Crystal & Space group & Case & Theory & Remark & Result & lab value \\
\hline
NiCu3 & Pm-3m & - & SevenNet-0 (machine-learned potential) & - & enthalpy of formation 0.03 eV/atom & - \\
monoclinic ZnSr2AsSb & P2_1/m, No. 11 & - & DFT (PBEsol) & - & elastic Debye temperature θ_D 200.8 K & - \\
MgFe2O3 & Immm & - & DFT-LDA & - & mean density of states in a window of roughly ±0.4 eV centred on E_F 0.461 states/eV per atom; degree of spin polarisation around E_F -70.66 %; highest spin moment of any atom 3.356 μ_B & - \\
tetragonal ScY2AgC & P4/mmm, No. 123 & on the lattice of MgY2ScC & hybrid DFT (HSE06) & - & calculated energy band gap 0.00 eV & - \\
MgNb2O6 & C2/m & - & hybrid DFT (HSE06) & - & calculated minimum direct band gap 5.508 eV & MgNb2O6 (Pbcn): optical gap = 4.2 eV (single crystal, 15 K, optical absorption edge) \\
orthorhombic InAg2 & Cmcm, No. 63 & -1.5% biaxial strain in the (001) plane & SevenNet-0 (machine-learned potential) & without LO-TO splitting & top zone-centre optical mode 127 cm-1 & - \\
monoclinic lead dioxide & C2/m, No. 12 & at 12 GPa & SevenNet-0 (machine-learned potential) & - & lowest zone-center optical phonon frequency (negative if imaginary) 66.00 cm-1 & - \\
trigonal Ca2SrSe3 & P-3m1, No. 164 & - & optB88-vdW & - & calculated energy band gap 2.06 eV & - \\
cubic GaAlY6N2 & Fm-3m, No. 225 & - & DFT-LDA & - & mean density of states in a window of roughly ±0.2 eV centred on E_F 0.366 states/eV per atom & - \\
trigonal ZnCsSbCl6 & P312, No. 149 & - & PET-OMat-S (machine-learned potential) & - & average volume per atom 34.7 Å³ per atom & - \\
rhombohedral aluminum carbide & - & -1% biaxial strain in the (10-10) plane & DFT (r2SCAN) & - & calculated energy band gap 1.58 eV & unstrained Al4C3 (R-3m): band gap = 3.0 eV (approximate value) \\
InGa5As3Sb3 & P3m1 & - & DFT (PBEsol) & - & average volume per atom 26.5 Å³ per atom & - \\
tetragonal TiCaN2 & I-42d, No. 122 & - & DFT (r2SCAN) & - & lowest zone-center optical phonon frequency (negative if imaginary) 157.2 cm-1; average ε_∞ 6.354; direction-averaged n(0) 2.521; optical birefringence (extraordinary minus ordinary) -0.052 & - \\
In3Al2As5 & R3m & at 4 GPa & SCAN+rVV10 & - & average volume per atom 24.5 Å³ per atom & - \\
rhombohedral Al2Ga5As4Sb3 & R3m, No. 160 & -1.5% biaxial strain in the (10-10) plane & hybrid DFT (HSE06) & - & calculated energy band gap 0.27 eV & - \\
rhombohedral Cd3ZnSeTe3 & R3m, No. 160 & - & r2SCAN+SOC & doubtful: it includes the strain energy of another functional's geometry & enthalpy of formation -0.56 eV/atom & - \\
tetragonal HgZn2LaSi & I4mm, No. 107 & - & DFT (r2SCAN) & without LO-TO splitting & top zone-centre optical mode 284 cm-1 & - \\
Mg6CuZn & I4/mmm & - & LAK & - & calculated energy band gap 0.00 eV & - \\
tetragonal MgNi2Nb & P4/mmm, No. 123 & - & DFT (r2SCAN) & - & mean density of states in a window of roughly ±0.2 eV centred on E_F 0.587 states/eV per atom; Fermi-surface average of v_F 3.809 10⁵ m/s; intraband plasma frequency ω_p (isotropic average) 4.445 eV; basal-plane Drude plasma energy ħω_p 4.588 eV; c-axis Drude plasma frequency 4.144 eV; direction-averaged resistivity scaling figure of merit (ρ_0λ) 12.63 10⁻¹⁶ Ω m² & - \\
hexagonal Nb2Hf3Sc & P-62m, No. 189 & - & rMS-RPBEl & - & average volume per atom 21.0 Å³ per atom & - \\
triclinic Pb3ZrSr4O12 & P-1, No. 2 & - & DFT (r2SCAN) & - & ε(0) 23.0 & - \\
tetragonal AlGaScN3 & I4mm, No. 107 & - & DFT-LDA & - & calculated minimum direct band gap 0.712 eV & - \\
TiPtHg & P4/nmm & +1.2% shear strain between [100] and [001] & DFT (r2SCAN) & - & lowest zone-center optical phonon frequency (negative if imaginary) 41.56 cm-1 & - \\
monoclinic V2Ta2CN3 & Pm, No. 6 & - & hybrid DFT (HSE06) & - & calculated energy band gap 0.00 eV & - \\